First-principles data

Calculations on Ag3Al5 (Cm) (+2% biaxial strain in the (001) plane, other dimensions held) with PBEsol yield an electronic density of states near the Fermi level (within about 0.2 eV) of 0.283 states/eV per atom, a strain-induced change in total energy of 8.988 meV atom⁻¹ and an average in-plane stress (tensile positive) of 4.153 GPa. Calculations on TiTeSe2 (Pm) (+3.6% uniaxial strain along [100]) with HSE06+D3(BJ) (remark: doubtful: the average over energy may be far from the value at the Fermi level itself, and can even change the other way) yield an electronic density of states near the Fermi level (within about 0.2 eV) of 0.105 states/eV per atom. Calculations on Hf6NiAs2 (P-62m) with LDA yield an electronic density of states near the Fermi level (within about 0.2 eV) of 0.664 states/eV per atom. With HISS, we obtain for Y2TiCu6 (P6/mmm) an electronic density of states near the Fermi level (within about 0.2 eV) of 0.582 states/eV per atom. With LDA, we obtain for Ta2SnS2Se4 (P3m1) an electronic density of states near the Fermi level (within about 0.2 eV) of 0.575 states/eV per atom. With SCAN+rVV10, we obtain for SrCu (R-3m) (+1.5% biaxial strain in the (0001) plane) an electronic density of states near the Fermi level (within about 0.2 eV) of 0.549 states/eV per atom and a mean magnitude of the group velocity on the Fermi surface of 5.331 10⁵ m/s. Calculations on WPt5 (Amm2) with vdW-DF3-opt2 yield an electronic density of states near the Fermi level (within about 0.2 eV) of 0.931 states/eV per atom. Calculations on WRu2Ni3Al4 (P4mm) with r2SCAN yield an electronic density of states near the Fermi level (within about 0.2 eV) of 0.591 states/eV per atom. With PBEsol+SOC, we obtain for VMnCo6 (P-6m2) an electronic density of states near the Fermi level (within about 0.2 eV) of 1.287 states/eV per atom. With HSE06, we obtain for Mo2ZnC (R-3m) an electronic density of states near the Fermi level (within about 0.2 eV) of 0.506 states/eV per atom and a mean magnitude of the group velocity on the Fermi surface of 5.188 10⁵ m/s. With MVS, we obtain for Al5PAs4 (R-3m) (+2.4% uniaxial strain along [0001]) an electronic density of states near the Fermi level (within about 0.2 eV) of 0.249 states/eV per atom. Calculations on fcc Cu with rSCAN yield an electronic density of states near the Fermi level (within about 0.2 eV) of 0.276 states/eV per atom and a mean magnitude of the group velocity on the Fermi surface of 11.79 10⁵ m/s. With r2SCAN, we obtain for La2AuCdSi2 (P-6m2) an electronic density of states near the Fermi level (within about 0.2 eV) of 0.736 states/eV per atom. Calculations on Ti5WRe4 (P4/mmm) (at 4 GPa) with LDA yield an electronic density of states near the Fermi level (within about 0.2 eV) of 0.944 states/eV per atom. Calculations on Ti2Pd3NiGe3 (Amm2) (-2.25% biaxial strain in the (001) plane) with LDA yield an electronic density of states near the Fermi level (within about 0.2 eV) of 0.947 states/eV per atom. Calculations on HfZrAg8 (C2/m) (+1.2% uniaxial strain along [100]) with r2SCAN+SOC yield an electronic density of states near the Fermi level (within about 0.2 eV) of 0.417 states/eV per atom. With TASK, we obtain for Zn3PrBi2 (P-3m1) an electronic density of states near the Fermi level (within about 0.2 eV) of 0.866 states/eV per atom, a spin polarisation in the vicinity of the Fermi level of 72.11 % and a maximum spin magnetic moment on a single atom of 2.146 Bohr magnetons. Calculations on Co4Ga3Ge (P4/mmm) with PBEsol yield an electronic density of states near the Fermi level (within about 0.2 eV) of 0.561 states/eV per atom, a spin polarisation in the vicinity of the Fermi level of 31.23 %, a maximum spin magnetic moment on a single atom of 0.552 Bohr magnetons, a magnetocrystalline anisotropy energy (MAE, easy axis positive) of -0.003 meV atom⁻¹, a magneto-crystalline anisotropy energy (MAE) per volume (positive values favour an easy axis) of -0.035 MJ/m³ and an orbital moment of the most magnetic element of 0.016 Bohr magnetons. Calculations on hcp Ta (P6_3/mmc) with HSE06 yield an electronic density of states near the Fermi level (within about 0.2 eV) of 0.989 states/eV per atom and a mean magnitude of the group velocity on the Fermi surface of 6.240 10⁵ m/s. Calculations on CsCl-type PtAl with GW (G0W0 from PBEsol) yield an electronic density of states near the Fermi level (within about 0.2 eV) of 0.337 states/eV per atom and a mean magnitude of the group velocity on the Fermi surface of 10.04 10⁵ m/s. Calculations on LiS8 (Cm) (at 4.5 GPa) with v2-sregTM yield an electronic density of states near the Fermi level (within about 0.2 eV) of 0.197 states/eV per atom. With r2SCAN, we obtain for ScNbCN (P-6m2) an electronic density of states near the Fermi level (within about 0.2 eV) of 0.337 states/eV per atom. With vdW-DF3-opt2, we obtain for In2PSb (P-4m2) (at 6 GPa) an electronic density of states near the Fermi level (within about 0.2 eV) of 0.380 states/eV per atom and a mean magnitude of the group velocity on the Fermi surface of 10.03 10⁵ m/s. With PBEsol, we obtain for SrHg5P4 (P-3m1) an electronic density of states near the Fermi level (within about 0.2 eV) of 0.242 states/eV per atom. With OFR2, we obtain for ErPt3 (Pm-3m) (remark: doubtful) an electronic density of states near the Fermi level (within about 0.2 eV) of 0.727 states/eV per atom. With rev-vdW-DF2, we obtain for 1T-NbS2 (-1% uniaxial strain along [0001]) an electronic density of states near the Fermi level (within about 0.2 eV) of 0.579 states/eV per atom, a mean magnitude of the group velocity on the Fermi surface of 4.585 10⁵ m/s, a strain-induced change in total energy of 0.522 meV atom⁻¹ and a σ_uniaxial (tensile > 0) of -0.599 GPa. With LDA, we obtain for HfZrAg (I4mm) an electronic density of states near the Fermi level (within about 0.2 eV) of 0.531 states/eV per atom and a mean magnitude of the group velocity on the Fermi surface of 4.292 10⁵ m/s. With r2SCAN+D3(BJ), we obtain for MgSnB4 (P6/mmm) an electronic density of states near the Fermi level (within about 0.2 eV) of 0.275 states/eV per atom. Calculations on La3Au2 (R-3c) with AM05 yield an electronic density of states near the Fermi level (within about 0.2 eV) of 1.167 states/eV per atom. With r2SCAN, we obtain for TaIrNi2 (P4/mmm) (on the lattice of TaCoNi2) an electronic density of states near the Fermi level (within about 0.2 eV) of 0.221 states/eV per atom, a mean magnitude of the group velocity on the Fermi surface of 3.514 10⁵ m/s, a G_VRH of 178.6 GPa, an isotropic Young's modulus in the Voigt–Reuss–Hill (VRH) scheme of 468.4 GPa, a stiffness matrix element C11 of 606.0 GPa and a stiffness matrix element C12 of 408.6 GPa. Calculations on URhSn (P-62m) with PBEsol yield an electronic density of states near the Fermi level (within about 0.2 eV) of 1.882 states/eV per atom, a spin polarisation in the vicinity of the Fermi level of 87.72 % and a maximum spin magnetic moment on a single atom of 1.894 Bohr magnetons. As measured, it has an ordered moment of 2.1 μB (for U, by neutron scattering). With HSE06, we obtain for Hf3B4 (Immm) (at 5 GPa) an electronic density of states near the Fermi level (within about 0.2 eV) of 0.204 states/eV per atom.